K₄Sr(CN₂)₃(211) surface (Im-3m, cubic) | r2SCAN+rVV10 (remark: may be polar) | surface energy 0.95 J/m2
Cu₂ZrSn (Fm-3m, cubic) | r2SCAN | formation energy -0.17 eV/atom
copper pyrovanadate (P-1, triclinic) | DFT (HSE06) | band gap of the HSE06 run from which G0W0 starts 3.44 eV
Ba₃CrO₆ (R-3, rhombohedral) | r2SCAN | calculated band gap 1.00 eV
MgNi2O3 (I4/mmm) | r2SCAN | density 5.78 g/cm³ | energy above competing phases 7 meV/atom | cohesive energy 5.04 eV/atom
paraelectric hexagonal yttrium manganite (P6₃/mmc, hexagonal) | r2SCAN (remark: the magnetic order is undecided) | net magnetic moment 0.00 μB/atom; vs experiment: YMnO3 (hexagonal, P63cm): saturation moment per atom 0.04 μB (in a saturating field, average per Mn over oxygen-deficient strained film on Al2O3 with coexisting ferromagnetic and antiferromagnetic regions, SQUID magnetometry)
V2WMo (F-43m) | r2SCAN | tensile strain at the peak stress 18 % | ideal tensile strength along a cube axis 31.6 GPa
Li7TaO6 (P1), compare: mixture | BEEF-vdW | formation energy in BEEF-vdW -2.270 eV per atom | spread of the formation energy over BEEF-vdW's ensemble 0.268 eV per atom | spread of the energy above the mixture of its competing phases 7 meV per atom | share of the ensemble in which it lies below the mixture of its competing phases 3 %
K2MnV2O7 (P-421m) | r2SCAN+U | shear modulus 17 GPa | Young's modulus 44 GPa
CsCl-type thorium monotelluride | the RPA on the bulk modulus (on r2SCAN's orbitals) | bulk modulus by the RPA 97 GPa; vs experiment: bulk modulus 102 GPa (high-pressure X-ray diffraction)
Sr₂Ga₂O₅ (Ima2, orthorhombic) | HSE06 | calculated least direct gap 3.43 eV
beta-antimony tetroxide | r2SCAN | net magnetic moment 0.00 μB/atom